First-principles data

We ran HSE on SrTiV2O8 [P-3m1] and found that its atomic volume is 14.6 Å³/atom.
When Si$_2$Te [Cmcm, No. 63] (at a pressure of 2 GPa) is calculated with LDA, the atomic volume is 23.4 Å³/atom.
When Rb4SSe [P4/mmm] (+0.5% biaxial strain in the (001) plane) is calculated with HSE, the atomic volume is 41.8 Å³/atom.
When LaAu2ZnSi2 [P-3m1] is calculated with SevenNet-0 (machine-learned potential), the atomic volume is 19.4 Å³/atom.
When InAlP2 [P-4m2] (at 0.5 GPa) is calculated with MS0, the atomic volume is 22.9 Å³/atom.
When GePtS$_2$Se$_2$ [Imm2, No. 44] is calculated with PET-OMat-S (machine-learned potential), the atomic volume is 22.1 Å³/atom.
We ran GGA-PBEsol on LuAgSSe [R-3m] (-3% biaxial strain in the (11-20) plane) and found that its atomic volume is 21.2 Å³/atom.
When SrCu2Al3 [P6/mmm] is calculated with AM05, the atomic volume is 17.7 Å³/atom.
When MnTlAl$_2$ [I4/mmm, No. 139] is calculated with r²SCAN (remark: not the ground state), the atomic volume is 18.0 Å³/atom.
When NbNi [P4/mmm, No. 123] is calculated with HISS, the atomic volume is 13.8 Å³/atom.
When LiInS$_2$ [Pmn2$_1$, No. 31] is calculated with GGA-PBEsol, the atomic volume is 22.5 Å³/atom. In the lab, LiInS2 (Pna21) shows a volume of 22.43 Å³/atom (diffraction).
We ran GGA-PBEsol on Zr$_6$In$_3$C$_2$As [Cm, No. 8] and found that its atomic volume is 19.3 Å³/atom.
When Ba$_2$InPO$_6$ [Fm$\bar{3}$m, No. 225] is calculated with SevenNet-0 (machine-learned potential), the atomic volume is 12.9 Å³/atom.
We ran GGA-PBEsol on Sr2CdMoO6 [I4/m, no. 87] and found that its atomic volume is 13.4 Å³/atom.
We ran SG4 on Ba$_3$Sr$_3$P$_3$ICl$_2$ [Cm, No. 8] and found that its atomic volume is 33.2 Å³/atom.
When Hf2ZrN [Immm] is calculated with PET-OMat-S (machine-learned potential), the atomic volume is 17.7 Å³/atom.
We ran vdW-DF-cx on Al$_4$As$_3$Bi [Amm2, No. 38] and found that its atomic volume is 25.6 Å³/atom.
We ran rVV10 on C$_3$S$_2$ [Cmce, No. 64] (at a pressure of 2 GPa) and found that its atomic volume is 17.8 Å³/atom.
We ran PET-OMAD-S+D3(BJ) (machine-learned potential) on zinc-blende CdTe (under biaxial strain of +2% in the (110) plane) and found that its atomic volume is 33.6 Å³/atom. In the lab, unstrained CdTe (F-43m) shows a volume of 34.01 Å³/atom (diffraction).
We ran r²SCAN on Zn$_5$Se$_4$Te [R3m, No. 160] and found that its atomic volume is 23.9 Å³/atom.
When NbS$_2$ [Cm, No. 8] is calculated with optPBE-vdW, the atomic volume is 20.3 Å³/atom.
We ran GGA-PBEsol on CoPt$_3$O$_6$ [Cmmm, No. 65] (at a pressure of 4 GPa) (remark: not the ground state) and found that its atomic volume is 10.8 Å³/atom.
When CdHfO$_3$ [Cmcm, No. 63] is calculated with r2SCAN+D3(BJ), the atomic volume is 12.1 Å³/atom.
When Ag$_3$CoAl$_4$ [P4/mmm, No. 123] is calculated with r2SCAN+rVV10, the atomic volume is 14.9 Å³/atom.
We ran GGA-PBEsol on SrAuAl3 [I4mm] and found that its atomic volume is 21.0 Å³/atom.
When MgSe [P4$_2$/mnm, No. 136] is calculated with WC, the atomic volume is 27.3 Å³/atom.
When Hf$_6$CNO [P312, No. 149] (uniaxial strain ε = -1.5% along [1$\bar{1}$00]) is calculated with r²SCAN, the atomic volume is 15.4 Å³/atom.
When Nb$_3$CuAu$_2$Zn$_6$ [Cmmm, No. 65] is calculated with CHGNet 0.3.0 (machine-learned potential), the atomic volume is 15.7 Å³/atom.
We ran r²SCAN on chalcopyrite CuGaSe$_2$ (under biaxial strain of -0.5% in the (100) plane) and found that its atomic volume is 21.7 Å³/atom. Experiment gives unstrained CuGaSe2 (I-42d) a volume of 21.76 Å³/atom (293 K, diffraction).
When HfV2In4 [I4/mmm] is calculated with r²SCAN, the atomic volume is 19.2 Å³/atom.
We ran GGA-PBEsol on Ba$_2$ScO$_3$ [Immm, No. 71] (uniaxial strain ε = +1.5% along [001]) and found that its atomic volume is 18.0 Å³/atom.
When MgO2 [Pa-3] (-3% biaxial strain in the (001) plane) is calculated with AM05, the atomic volume is 9.3 Å³/atom.